Relaxed structures from a DFT study of Cr on Ti's site in BaTiO3 (P4mm)

They can include metastable forms and reference structures, such as a clean host or a free molecule. Learned potentials proposed many of the starting structures, and made any amorphous part.

A periodic cell (Ba12CrO36Ti11, charge +2), relaxed in r2SCAN with forces of up to 0.30 eV/Å left:
60
Lattice="-3.972 -7.944 -4.1134 3.972 -7.944 4.1134 -7.944 3.972 4.1134" pbc="T T T"
Ti -6.103 -5.968 -2.145
O -1.974 -11.898 -2.012
O -3.903 -9.873 -2.002
O -5.915 -7.908 -2.012
O -3.767 -5.955 -2.03
O -7.931 -5.95 -2.021
Ba -3.978 -7.942 -0.017
Ba -7.946 -3.981 -0.025
Ba -3.986 -3.97 -0.008
O -1.949 -13.894 0.125
O -5.961 -9.924 0.068
O -1.975 -9.916 0.096
O -5.944 -5.958 0.088
O -9.918 -5.919 0.141
O -5.964 -1.989 0.11
O -1.969 -2.002 0.079
O -1.985 -5.962 0.161
Ti -6.006 -9.941 1.875
Ti -5.996 -5.96 1.944
Cr -10.022 -1.983 1.862
Ti -6.029 -1.994 1.946
Ti -2.036 -2.003 1.945
Ti -2.032 -9.94 1.959
Ti -9.962 -6.064 1.977
Ti -2.032 -5.972 1.97
O -5.96 -11.894 2.119
O -1.95 -11.931 2.109
O 0.054 -9.983 2.118
O -7.915 -9.926 2.121
O -3.959 -9.937 2.1
O -5.95 -7.95 2.105
O -1.958 -7.964 2.118
O 1.995 -7.959 2.107
O -3.952 -5.963 2.106
O 0.054 -5.962 2.126
O -7.933 -5.928 2.107
O -5.934 -3.975 2.105
O -1.952 -3.948 2.109
O -9.862 -3.708 2.123
O -7.93 -1.985 2.076
O -3.931 -1.974 2.082
O -9.862 -0.262 2.125
O -5.946 0.017 2.119
Ba -0.04 -7.951 4.095
Ba 3.944 -7.977 4.085
Ba -7.963 -7.904 4.077
Ba -3.977 -7.928 4.077
Ba -7.955 -3.955 4.08
Ba -3.996 -3.979 4.063
Ba -0.031 -3.979 4.085
Ba -7.959 -0.027 4.089
Ba -3.994 -0.006 4.075
O -2.003 -5.954 4.245
O -5.952 -1.988 4.243
O -5.953 -9.926 4.312
O -5.952 -5.994 4.265
Ti -2.077 -5.976 6.081
Ti -6.001 -5.848 6.099
Ti -6.001 -1.989 6.076
O -3.979 -5.987 6.238

A periodic cell (Ba12CrO36Ti11, charge +2), relaxed in r2SCAN with forces of up to 0.19 eV/Å left:
60
Lattice="-3.972 -7.944 -4.1134 3.972 -7.944 4.1134 -7.944 3.972 4.1134" pbc="T T T"
Ti -6.07 -5.979 -2.124
O -1.961 -11.897 -1.999
O -3.934 -9.912 -2.007
O -5.905 -7.913 -1.98
O -1.972 -7.861 -1.978
Cr -1.984 -6.16 -2.013
O -7.912 -5.963 -2.016
O -3.75 -5.957 -1.966
O -1.971 -3.877 -1.993
O -1.976 -5.974 -0.102
Ba 0.004 -7.959 0.023
Ba -3.975 -7.936 0.026
Ba -7.937 -3.969 -0.013
Ba -3.944 -4.005 -0.021
Ba -0.035 -4.023 -0.034
O -1.953 -13.892 0.15
O -5.951 -9.937 0.08
O -1.984 -9.935 0.109
O -9.922 -5.952 0.105
O -5.954 -5.953 0.126
O -5.978 -1.97 0.142
O -1.964 -1.955 0.12
Ti -5.988 -9.958 1.885
Ti -1.935 -2.006 1.948
Ti -2.017 -9.974 1.959
Ti -9.934 -6.106 1.966
Ti -6.001 -5.99 1.985
Ti -5.864 -2.017 1.977
O -5.925 -11.896 2.121
O -1.948 -11.912 2.133
O -7.891 -9.917 2.117
O -3.955 -9.925 2.12
O 0.002 -9.897 2.114
O -5.94 -7.939 2.121
O -1.983 -7.893 2.087
O 2.01 -7.899 2.121
Ti -2.026 -5.994 2.142
O -7.944 -5.943 2.108
O -3.934 -5.935 2.088
O 0.02 -5.942 2.097
O -5.984 -3.926 2.115
O -1.966 -3.949 2.08
O -8.122 -1.988 2.143
O -3.978 -1.972 2.093
O -5.974 0.031 2.109
Ba -7.917 -7.981 4.136
Ba -4.012 -7.984 4.136
Ba -0.003 -7.956 4.089
O -1.989 -5.955 4.147
Ba -4 -3.986 4.096
Ba -0.001 -3.99 4.099
Ba -3.98 -0.013 4.089
O -5.955 -5.942 4.205
O -5.955 -1.977 4.22
O -5.948 -9.931 4.482
Ti -6.02 -6.027 6.072
Ti -2.074 -5.987 6.118
Ti -5.992 -2.063 6.074
O -3.922 -5.922 6.206
Ba -3.976 -3.966 8.203

A periodic cell (Ba12CrO36Ti11, charge +2), relaxed in r2SCAN with forces of up to 0.21 eV/Å left:
60
Lattice="-3.972 -7.944 -4.1134 3.972 -7.944 4.1134 -7.944 3.972 4.1134" pbc="T T T"
Ba -3.969 -7.903 -4.056
Ti -6.073 -5.967 -2.129
O -1.989 -11.876 -2.011
O -3.943 -9.901 -2.045
O -5.927 -7.889 -2.029
O -1.988 -7.746 -2.032
O -7.922 -5.954 -2.012
O -3.758 -5.945 -2.02
O -1.978 -4.175 -2.014
Cr -1.991 -5.962 -1.769
O -1.992 -5.974 -0.091
Ba -3.993 -11.908 0.029
O -1.976 -9.907 0.04
Ba -7.912 -7.956 -0.003
Ba -4.005 -7.958 0.022
O -9.923 -5.938 0.047
Ba -0.013 -3.957 0.03
Ba -7.965 -3.923 0.034
Ba -3.974 -3.93 0.013
O -1.977 -2 0.009
O -1.974 -13.864 0.129
O -5.944 -5.916 0.097
O -5.992 -1.972 0.124
O -3.946 -9.927 2.036
Ti -2.015 -9.949 1.962
O -5.975 -7.936 2.044
Ti -5.914 -5.914 1.956
Ti -5.871 -1.948 1.974
O -1.958 -11.881 2.106
Ti -5.968 -9.884 2.145
O 0.011 -9.929 2.107
Ti 1.944 -9.833 2.065
O -1.987 -7.921 2.075
O 1.984 -7.93 2.12
Ti -9.888 -6.054 2.061
O -0.023 -5.951 2.1
O -7.99 -5.932 2.097
O -3.984 -5.949 2.084
O -5.993 -3.964 2.128
O -1.986 -3.986 2.052
O -8.151 -1.986 2.093
O -4.014 -1.979 2.074
Ti -1.914 -2.02 2.104
O -5.987 -0.019 2.123
Ti -1.962 -5.989 2.291
O -5.958 -9.94 3.939
O -1.982 -1.993 4.004
Ba 0.01 -7.961 4.136
O -1.996 -5.981 4.12
Ba -7.921 -3.991 4.125
Ba -3.973 -3.958 4.126
Ba -7.892 -7.955 4.151
Ba -4.019 -7.957 4.163
O -6.001 -1.975 4.231
O -5.949 -5.97 4.288
Ti -5.941 -1.997 6.073
O -3.949 -5.971 6.231
O -1.993 -4.025 6.157
O -4.01 -1.98 6.162
Ti -2.069 -5.914 6.306

A periodic cell (Ba12CrO36Ti11, charge +1, atomic moments summing to 0.9 μB), relaxed in r2SCAN with forces of up to 0.29 eV/Å left:
60
Lattice="-3.972 -7.944 -4.1134 3.972 -7.944 4.1134 -7.944 3.972 4.1134" pbc="T T T"
Ti -6.025 -5.966 -2.148
O -1.98 -11.892 -2.016
O -3.971 -9.919 -2.016
O -5.939 -7.941 -2.006
O -1.981 -7.835 -2.026
O -7.902 -5.956 -2.009
O -3.832 -5.955 -2.013
O -1.982 -4.069 -2.023
Ba -0.025 -11.907 -0.017
Ba -3.949 -7.923 -0.045
Ba -7.928 -3.981 -0.027
Ba -3.954 -3.985 -0.031
O -1.953 -13.899 0.121
O -5.958 -9.921 0.073
O -1.99 -9.915 0.104
O -5.939 -5.961 0.11
O -9.925 -5.935 0.121
O -5.98 -1.989 0.128
O -1.981 -1.996 0.096
O -1.978 -5.957 0.167
Cr -9.93 -1.988 1.85
Ti -5.977 -9.929 1.882
Ti -1.947 -2 1.945
Ti -2.022 -9.932 1.956
Ti -9.923 -6.005 1.959
Ti -5.961 -5.964 1.959
Ti -2.011 -5.967 1.976
Ti -5.909 -1.996 1.963
O -5.951 -11.897 2.122
O -1.96 -11.915 2.112
O -7.923 -9.927 2.104
O -3.971 -9.929 2.106
O 0.015 -9.937 2.112
O -5.958 -7.953 2.117
O 1.992 -7.96 2.103
O -1.971 -7.949 2.129
O -7.95 -5.951 2.099
O -3.975 -5.958 2.12
O 0.036 -5.959 2.128
O -5.973 -3.974 2.121
O -1.977 -3.955 2.124
O -8.05 -1.986 2.09
O -4.002 -1.985 2.098
O -5.967 0.006 2.128
Ba -3.958 -7.932 4.092
Ba -0.011 -7.947 4.106
Ba 3.955 -7.947 4.097
Ba -7.978 -3.96 4.072
Ba -3.981 -3.98 4.077
Ba -0.002 -3.981 4.094
Ba -7.971 -0.023 4.075
Ba -3.977 0.003 4.071
O -5.963 -5.977 4.245
O -1.985 -5.951 4.243
O -5.969 -1.99 4.23
O -5.941 -9.92 4.286
Ti -2.052 -5.963 6.082
Ti -6.01 -5.934 6.082
Ti -5.987 -2.002 6.073
O -3.961 -5.962 6.223

A periodic cell (Ba12CrO36Ti11, charge +1, atomic moments summing to 0.9 μB), relaxed in r2SCAN with forces of up to 0.31 eV/Å left:
60
Lattice="-3.972 -7.944 -4.1134 3.972 -7.944 4.1134 -7.944 3.972 4.1134" pbc="T T T"
Ti -6.022 -5.981 -2.156
O -1.991 -7.884 -2.055
O -3.913 -9.917 -2.035
O -5.923 -7.921 -2.011
Cr -2.087 -6.06 -2.05
O -3.902 -5.971 -2.039
O -7.901 -5.934 -2.03
O -1.945 -5.922 -0.3
Ba -3.95 -11.905 -0.013
Ba -3.953 -7.927 -0.006
Ba -0.033 -7.93 -0.03
O -9.92 -5.944 0.032
Ba -3.961 -3.988 -0.028
Ba -0.042 -4.005 -0.039
Ba -7.945 -3.947 -0.02
O -1.974 -13.88 0.108
O -5.928 -9.925 0.076
O -1.971 -9.919 0.08
O -5.941 -5.948 0.099
O -5.925 -1.968 0.078
O -1.96 -1.962 0.092
Ti -5.971 -9.931 1.888
Ti -6.008 -2.021 1.94
Ti -2.027 -1.999 1.939
Ti -2.013 -9.953 1.953
Ti -9.978 -6.02 1.972
Ti -6.003 -5.968 1.956
O -5.921 -11.877 2.111
O -1.948 -11.884 2.102
O 1.986 -11.837 2.074
O -7.882 -9.906 2.108
O -3.944 -9.907 2.103
O 0.021 -9.892 2.08
O -9.896 -7.882 2.081
O -5.927 -7.934 2.109
O -1.955 -7.886 2.058
O 2.015 -7.886 2.094
O -7.913 -5.927 2.076
O -3.903 -5.941 2.059
O 0.03 -5.926 2.062
O -5.913 -3.954 2.091
O -1.95 -3.97 2.062
O -7.859 -1.991 2.073
O -3.912 -1.976 2.086
O -5.925 0.062 2.085
Ti -2.016 -5.969 2.245
Ba -7.939 -7.961 4.09
Ba -3.996 -7.972 4.119
Ba 0.004 -7.957 4.096
O -1.975 -5.937 4.114
Ba -3.994 -3.96 4.092
Ba -3.963 -0.005 4.072
O -5.948 -5.927 4.194
O -5.929 -1.964 4.211
O -5.912 -9.889 4.439
Ti -6.02 -6.01 6.062
Ti -5.991 -2.034 6.06
Ti -2.042 -5.981 6.223
O -3.911 -5.925 6.185
Ba -3.99 -3.952 8.204

A periodic cell (Ba12CrO36Ti11, charge +2), relaxed in HSE06 with forces of up to 0.14 eV/Å left:
60
Lattice="-3.972 -7.944 -4.1134 3.972 -7.944 4.1134 -7.944 3.972 4.1134" pbc="T T T"
Ti -6.1 -5.966 -2.165
O -1.979 -11.893 -2.022
O -3.947 -9.903 -2.003
O -5.918 -7.918 -1.996
O -1.983 -7.723 -2.04
O -7.911 -5.961 -2.007
O -3.714 -5.948 -2.022
O -1.973 -4.176 -2.037
Ba -3.949 -7.913 -0.055
Ba -3.941 -3.997 -0.061
Ba -7.927 -3.979 -0.033
O -5.958 -9.916 0.097
O -1.986 -9.918 0.132
O -5.941 -5.951 0.136
O -1.963 -1.996 0.129
O -1.95 -13.896 0.152
O -9.928 -5.942 0.151
O -5.977 -1.995 0.161
O -1.983 -5.959 0.265
Cr -9.93 -1.985 1.784
Ti -5.996 -9.931 1.864
Ti -2.04 -9.93 1.938
Ti -9.912 -6.084 1.938
Ti -5.954 -5.966 1.937
Ti -5.819 -1.997 1.945
Ti -1.899 -2.01 1.932
Ti -2.012 -5.972 1.998
O -5.961 -11.907 2.115
O -1.95 -11.93 2.12
O 0.047 -9.951 2.127
O -7.927 -9.924 2.101
O -3.961 -9.938 2.103
O -1.97 -7.965 2.146
O 1.996 -7.96 2.102
O -5.96 -7.943 2.108
O -3.984 -5.952 2.14
O 0.058 -5.959 2.15
O -7.968 -5.94 2.11
O -5.986 -3.955 2.129
O -1.964 -3.931 2.141
O -8.174 -1.987 2.082
O -3.991 -1.98 2.091
O -5.982 -0.014 2.133
Ba -7.994 -3.946 4.038
Ba -7.985 -0.051 4.039
Ba -7.962 -7.926 4.091
Ba -3.966 -7.938 4.072
Ba -0.017 -7.944 4.081
Ba -3.979 -3.974 4.062
Ba -0.02 -3.983 4.091
Ba -3.965 -0.006 4.063
O -5.954 -9.924 4.25
O -5.964 -5.974 4.279
O -1.999 -5.962 4.279
O -5.978 -1.99 4.25
Ti -5.998 -2 6.041
Ti -2.092 -5.964 6.072
Ti -6.02 -5.848 6.061
O -3.968 -5.976 6.238
Ba -3.987 -3.971 8.198

A periodic cell (Ba12CrO36Ti11, charge +1, net moment 1 μB), relaxed in HSE06 with forces of up to 0.16 eV/Å left:
60
Lattice="-3.972 -7.944 -4.1134 3.972 -7.944 4.1134 -7.944 3.972 4.1134" pbc="T T T"
Ti -6.067 -5.965 -2.204
O -3.897 -5.951 -2.076
O -1.967 -11.898 -2.015
O -3.879 -9.875 -1.986
O -5.921 -7.909 -2.021
O -1.929 -7.655 -1.96
O -7.906 -5.942 -2.022
O -1.927 -4.256 -1.958
Ba -3.992 -7.931 -0.033
Ba -7.971 -3.962 -0.042
Ba -3.993 -3.99 -0.042
O -1.996 -13.894 0.109
O -5.956 -9.919 0.124
O -1.965 -9.908 0.12
O -5.953 -5.955 0.139
O -5.925 -1.997 0.103
O -1.953 -2.007 0.099
O -2.004 -5.961 0.214
O -9.909 -5.929 0.168
Ti -6.031 -9.94 1.911
Ti -2.053 -9.935 1.941
Ti -6.008 -5.96 1.936
Cr -10.081 -1.983 1.884
Ti -6.031 -2.01 1.912
Ti -2.043 -2.008 1.92
Ti -9.966 -6.09 1.962
Ti -2.052 -5.978 1.974
O -5.96 -11.9 2.116
O -1.96 -11.913 2.1
O 0.087 -9.975 2.123
O -7.926 -9.926 2.103
O -3.935 -9.929 2.101
O -1.952 -7.959 2.135
O 2.008 -7.958 2.105
O -5.958 -7.942 2.116
O -3.945 -5.968 2.135
O 0.067 -5.961 2.12
O -7.93 -5.92 2.126
O -5.912 -3.986 2.115
O -1.939 -3.943 2.124
O -7.825 -1.988 2.056
O -3.883 -1.978 2.09
O -5.916 0.026 2.115
Ba -3.982 -3.969 4.043
Ba -3.971 -0.005 4.042
Ba -4.009 -7.964 4.074
Ba -0.044 -7.954 4.083
Ba -7.957 -7.925 4.088
Ba -0.041 -3.969 4.088
Ba -7.979 -3.936 4.059
Ba -7.977 -0.049 4.061
O -5.996 -9.928 4.268
O -5.943 -5.986 4.294
O -1.999 -5.958 4.267
O -5.945 -1.986 4.267
Ti -2.068 -5.988 6.06
Ti -6.003 -5.824 6.083
Ti -6.007 -1.987 6.058
O -3.958 -5.994 6.246
Ba -3.982 -3.983 8.204

A periodic cell (Ba12CrO36Ti11, net moment 2 μB), relaxed in HSE06 with forces of up to 0.16 eV/Å left:
60
Lattice="-3.972 -7.944 -4.1134 3.972 -7.944 4.1134 -7.944 3.972 4.1134" pbc="T T T"
Ti -5.942 -5.962 -2.192
O -1.974 -11.89 -2.002
O -3.944 -9.918 -1.998
O -5.96 -7.945 -2.012
O -1.982 -7.844 -1.967
O -7.949 -5.952 -2.005
O -4.005 -5.954 -2.038
O -1.982 -4.04 -1.967
Ba -3.972 -7.93 -0.06
Ba -3.981 -3.982 -0.056
Ba -7.963 -3.968 -0.038
O -1.996 -13.898 0.12
O -5.957 -9.927 0.123
O -1.98 -9.921 0.13
O -5.962 -5.961 0.142
O -1.986 -5.954 0.131
O -5.948 -1.988 0.127
O -1.978 -1.99 0.124
O -9.923 -5.935 0.164
Ti -5.977 -9.932 1.903
Ti -2.007 -9.935 1.935
Ti -5.989 -5.961 1.935
Ti -2.014 -5.962 1.927
Ti -6.008 -1.997 1.925
Ti -2.026 -1.989 1.926
Ti -9.959 -5.997 1.959
Cr -9.94 -1.992 1.954
O -5.956 -11.894 2.121
O -1.993 -11.901 2.105
O -7.932 -9.926 2.11
O -3.965 -9.922 2.103
O 0.02 -9.94 2.111
O 1.998 -7.953 2.112
O -5.955 -7.95 2.122
O -1.972 -7.939 2.112
O -3.952 -5.964 2.106
O 0.027 -5.959 2.103
O -7.927 -5.945 2.121
O -5.941 -3.979 2.119
O -1.968 -3.972 2.11
O -7.899 -1.987 2.077
O -3.94 -1.992 2.101
O -5.943 0.005 2.116
Ba -7.934 -7.957 4.089
Ba -3.987 -7.953 4.081
Ba -0.012 -7.944 4.071
Ba -7.959 -3.967 4.064
Ba -3.981 -3.98 4.063
Ba -0.006 -3.982 4.071
Ba -7.958 -0.01 4.06
Ba -3.983 0.003 4.056
O -5.955 -9.922 4.331
O -5.949 -5.978 4.276
O -1.988 -5.953 4.254
O -5.952 -1.987 4.258
Ti -1.989 -5.97 6.049
Ti -5.968 -5.955 6.071
Ti -5.974 -2.006 6.055
O -3.961 -5.968 6.234
Ba -3.96 -3.965 8.201

A periodic cell (Ba12CrO36Ti11, charge -1, net moment 3 μB), relaxed in HSE06 with forces of up to 0.13 eV/Å left:
60
Lattice="-3.972 -7.944 -4.1134 3.972 -7.944 4.1134 -7.944 3.972 4.1134" pbc="T T T"
Ti -5.935 -5.959 -2.169
O -1.977 -11.928 -1.993
O -3.956 -9.942 -1.997
O -1.983 -7.996 -2.014
O -5.96 -7.948 -1.99
O -7.956 -5.958 -1.997
O -4.022 -5.958 -2.015
O -1.984 -3.919 -2.016
Ba -3.984 -3.97 -0.051
Ba -3.99 -7.957 -0.045
Ba -7.987 -3.949 -0.027
O -2.001 -13.9 0.141
O -1.976 -9.933 0.136
O -9.931 -5.972 0.135
O -5.96 -5.951 0.136
O -1.989 -5.957 0.094
O -5.942 -1.982 0.131
O -1.984 -1.982 0.145
O -5.949 -9.931 0.171
Ti -2 -9.939 1.938
Ti -5.993 -5.964 1.939
Ti -2.017 -5.967 1.916
Ti -9.966 -5.94 1.943
Ti -6.011 -1.993 1.94
Ti -2.026 -1.988 1.947
Ti -5.979 -9.938 2.012
Cr -9.939 -1.99 2.015
O -5.949 -11.924 2.109
O -1.989 -11.904 2.118
O -7.936 -9.926 2.102
O -3.939 -9.924 2.105
O 0.01 -9.917 2.11
O -5.94 -7.923 2.109
O -1.977 -7.929 2.099
O 1.994 -7.918 2.119
O -7.911 -5.964 2.112
O -3.941 -5.956 2.096
O 0.004 -5.956 2.092
O -5.937 -3.967 2.116
O -1.977 -3.977 2.105
O -7.893 -1.989 2.091
O -3.937 -1.99 2.118
O -5.945 -0.002 2.114
Ba -7.926 -11.887 4.085
Ba -7.922 -7.976 4.086
Ba -4.004 -7.971 4.085
Ba -0.002 -7.94 4.068
Ba -7.95 -3.981 4.067
Ba -3.967 -3.97 4.084
Ba -0.01 -3.97 4.074
Ba -7.952 0.008 4.066
Ba -3.977 -0.007 4.081
O -5.956 -9.929 4.165
O -1.981 -5.963 4.243
O -5.948 -5.942 4.244
O -5.958 -1.985 4.242
Ti -1.978 -5.967 6.048
Ti -5.959 -5.986 6.054
Ti -5.981 -1.99 6.051
O -3.959 -5.95 6.225

A periodic cell (Ba12CrO36Ti11, charge +1, net moment 1 μB), relaxed in DD-RSH-CAM with forces of up to 0.12 eV/Å left:
60
Lattice="-3.972 -7.944 -4.1134 3.972 -7.944 4.1134 -7.944 3.972 4.1134" pbc="T T T"
Ti -6.075 -5.968 -2.214
O -3.902 -5.951 -2.091
O -1.968 -11.903 -2.012
O -3.867 -9.879 -1.986
O -5.921 -7.91 -2.026
O -1.929 -7.618 -1.963
O -7.903 -5.942 -2.025
O -1.925 -4.298 -1.96
Ba -3.993 -7.934 -0.034
Ba -7.972 -3.967 -0.043
Ba -3.99 -3.991 -0.046
O -1.996 -13.893 0.109
O -5.957 -9.916 0.133
O -1.966 -9.908 0.131
O -5.951 -5.955 0.148
O -5.916 -2 0.097
O -1.947 -2.011 0.1
O -2.006 -5.964 0.242
O -9.909 -5.936 0.177
Cr -10.111 -1.985 1.85
Ti -6.045 -9.938 1.912
Ti -2.062 -9.936 1.95
Ti -6.006 -5.956 1.935
Ti -6.02 -2.01 1.9
Ti -2.039 -2.014 1.916
Ti -9.963 -6.109 1.962
Ti -2.061 -5.984 1.986
O -5.961 -11.898 2.115
O -1.961 -11.917 2.096
O 0.099 -9.972 2.127
O -7.924 -9.924 2.103
O -3.931 -9.928 2.101
O -1.957 -7.964 2.14
O 2.008 -7.951 2.109
O -5.958 -7.937 2.113
O -3.951 -5.969 2.142
O 0.07 -5.961 2.123
O -7.931 -5.92 2.127
O -5.905 -3.985 2.107
O -1.942 -3.937 2.127
O -7.793 -1.989 2.052
O -3.871 -1.978 2.085
O -5.912 0.034 2.108
Ba -3.982 -3.965 4.046
Ba -7.982 -3.932 4.05
Ba -3.97 -0.005 4.038
Ba -4.012 -7.962 4.079
Ba -0.046 -7.951 4.086
Ba -7.957 -7.91 4.085
Ba -0.047 -3.966 4.094
Ba -7.978 -0.059 4.053
O -6.008 -9.927 4.252
O -5.941 -5.98 4.311
O -2.003 -5.955 4.268
O -5.945 -1.987 4.28
Ti -2.074 -5.988 6.055
Ti -6.005 -5.806 6.088
Ti -6.011 -1.986 6.064
O -3.956 -5.994 6.248
Ba -3.981 -3.991 8.201

A periodic cell (Ba12CrO36Ti11, net moment 2 μB), relaxed in DD-RSH-CAM with forces of up to 0.17 eV/Å left:
60
Lattice="-3.972 -7.944 -4.1134 3.972 -7.944 4.1134 -7.944 3.972 4.1134" pbc="T T T"
Ti -5.946 -5.962 -2.196
O -1.974 -11.89 -2.003
O -3.94 -9.918 -2
O -5.959 -7.945 -2.016
O -1.982 -7.842 -1.965
O -7.95 -5.953 -2.006
O -4.008 -5.954 -2.037
O -1.982 -4.04 -1.966
Ba -3.972 -7.929 -0.065
Ba -3.981 -3.983 -0.06
Ba -7.964 -3.968 -0.041
O -1.996 -13.899 0.129
O -5.957 -9.927 0.128
O -1.98 -9.922 0.139
O -1.986 -5.955 0.143
O -5.95 -1.988 0.135
O -1.978 -1.99 0.132
O -5.964 -5.961 0.151
O -9.923 -5.937 0.174
Ti -5.977 -9.932 1.896
Ti -2.009 -9.935 1.931
Ti -5.989 -5.961 1.932
Ti -2.014 -5.963 1.926
Ti -6.006 -1.997 1.921
Ti -2.025 -1.989 1.921
Ti -9.958 -5.998 1.955
Cr -9.942 -1.991 1.953
O -5.956 -11.894 2.117
O -1.993 -11.901 2.102
O -7.928 -9.927 2.108
O -3.964 -9.923 2.101
O 0.022 -9.94 2.11
O -5.955 -7.95 2.119
O 1.998 -7.952 2.111
O -1.974 -7.939 2.11
O -3.95 -5.963 2.106
O 0.029 -5.959 2.103
O -7.924 -5.946 2.12
O -5.943 -3.979 2.116
O -1.969 -3.972 2.108
O -7.895 -1.987 2.08
O -3.936 -1.991 2.1
O -5.944 0.005 2.112
Ba -7.934 -7.957 4.086
Ba -3.989 -7.953 4.078
Ba -0.013 -7.944 4.067
Ba -7.96 -3.965 4.06
Ba -3.982 -3.98 4.058
Ba -0.006 -3.982 4.066
Ba -7.959 -0.012 4.057
Ba -3.983 0.002 4.051
O -5.956 -9.922 4.344
O -5.949 -5.977 4.286
O -1.989 -5.954 4.264
O -5.951 -1.988 4.269
Ti -1.991 -5.97 6.045
Ti -5.969 -5.953 6.069
Ti -5.973 -2.005 6.053
O -3.96 -5.968 6.233
Ba -3.96 -3.965 8.198

A periodic cell (Ba12CrO36Ti11, charge -1, net moment 3 μB), relaxed in DD-RSH-CAM with forces of up to 0.19 eV/Å left:
60
Lattice="-3.972 -7.944 -4.1134 3.972 -7.944 4.1134 -7.944 3.972 4.1134" pbc="T T T"
Ti -5.934 -5.962 -2.172
O -1.974 -11.929 -1.989
O -3.955 -9.946 -1.995
O -5.963 -7.951 -1.994
O -1.979 -8.002 -2.008
O -7.955 -5.96 -2.002
O -4.029 -5.959 -2.016
O -1.979 -3.914 -2.012
Ba -3.987 -3.969 -0.06
Ba -3.997 -7.96 -0.048
Ba -7.987 -3.956 -0.037
O -2.002 -13.901 0.148
O -1.977 -9.934 0.146
O -9.93 -5.977 0.147
O -5.961 -5.951 0.145
O -1.988 -5.957 0.098
O -5.942 -1.982 0.142
O -5.951 -9.931 0.192
O -1.985 -1.981 0.154
Ti -2.004 -9.942 1.935
Ti -5.996 -5.964 1.935
Ti -2.018 -5.968 1.911
Ti -9.971 -5.937 1.94
Ti -6.012 -1.992 1.938
Ti -2.028 -1.99 1.944
Ti -5.985 -9.938 2.025
Cr -9.94 -1.991 2.015
O -5.95 -11.924 2.109
O -1.99 -11.904 2.112
O -7.936 -9.926 2.107
O -3.935 -9.922 2.106
O 0.01 -9.914 2.109
O -5.94 -7.918 2.108
O -1.979 -7.928 2.092
O 1.997 -7.918 2.121
O -7.906 -5.963 2.112
O -3.934 -5.954 2.089
O 0.005 -5.956 2.091
O -5.936 -3.966 2.109
O -1.98 -3.979 2.101
O -7.887 -1.988 2.091
O -3.932 -1.991 2.115
O -5.945 -0.001 2.109
Ba -7.922 -11.894 4.084
Ba -7.918 -7.969 4.084
Ba -4.005 -7.962 4.075
Ba -0.007 -7.94 4.056
Ba -7.942 -3.98 4.07
Ba -3.969 -3.969 4.079
Ba -0.016 -3.97 4.069
Ba -7.945 0.008 4.069
Ba -3.978 -0.007 4.078
O -5.954 -9.93 4.164
O -5.954 -1.983 4.249
O -1.981 -5.962 4.257
O -5.946 -5.937 4.25
Ti -5.963 -5.988 6.046
Ti -1.979 -5.966 6.049
Ti -5.985 -1.99 6.043
O -3.959 -5.95 6.226

A periodic cell (Ba12CrO36Ti11, charge +2), relaxed in HSE06 with forces of up to 0.13 eV/Å left:
60
Lattice="-3.972 -7.944 -4.1134 3.972 -7.944 4.1134 -7.944 3.972 4.1134" pbc="T T T"
Ti -6.058 -5.983 -2.187
O -1.979 -11.887 -2.019
O -3.947 -9.887 -2.01
O -5.93 -7.925 -2.008
O -7.895 -5.97 -2.011
O -3.832 -5.953 -2.038
Ba -3.948 -7.912 -0.051
Ba -7.919 -3.997 -0.057
Ba -3.94 -4.003 -0.065
Ba -0.044 -11.877 -0.031
Ba -0.043 -7.945 -0.01
O -1.959 -13.901 0.13
O -5.959 -9.913 0.092
O -1.992 -9.907 0.139
O -9.918 -5.944 0.146
O -5.941 -5.948 0.148
O -5.959 -1.998 0.141
O -1.952 -2.003 0.126
O -1.989 -5.95 0.259
Cr -10.024 -1.959 1.761
Ti -6.021 -9.936 1.861
Ti -9.884 -6.068 1.937
Ti -5.949 -5.98 1.944
Ti -5.8 -2.015 1.932
Ti -1.887 -2.012 1.932
Ti -2.072 -9.947 1.955
Ti -2.019 -5.98 1.995
O -5.948 -11.899 2.111
O -1.964 -11.912 2.11
O 0.072 -9.953 2.121
O -7.907 -9.922 2.095
O -3.952 -9.926 2.116
O 2.005 -7.964 2.103
O -5.959 -7.929 2.108
O 0.062 -5.956 2.144
O -7.973 -5.941 2.115
O -3.99 -5.941 2.148
O -6.006 -3.934 2.132
O -1.954 -3.927 2.147
O -9.853 -3.746 2.097
O -8.163 -2.017 2.106
O -3.986 -1.987 2.087
O -9.88 -0.174 2.096
O -6.006 -0.04 2.128
O -1.967 -7.946 2.152
Ba -0.01 -7.952 4.078
Ba -3.966 -7.93 4.059
Ba -3.986 -3.98 4.066
Ba -0.015 -3.98 4.096
Ba -7.971 -0.032 4.083
Ba -3.966 0.001 4.053
O -5.999 -9.906 4.25
O -5.957 -5.973 4.272
O -1.994 -5.964 4.277
O -5.974 -1.991 4.26
Ti -2.087 -5.97 6.071
Ti -6.019 -5.881 6.061
Ti -6.009 -2.005 6.053
O -3.943 -5.971 6.235
Ba -3.993 -3.992 8.179
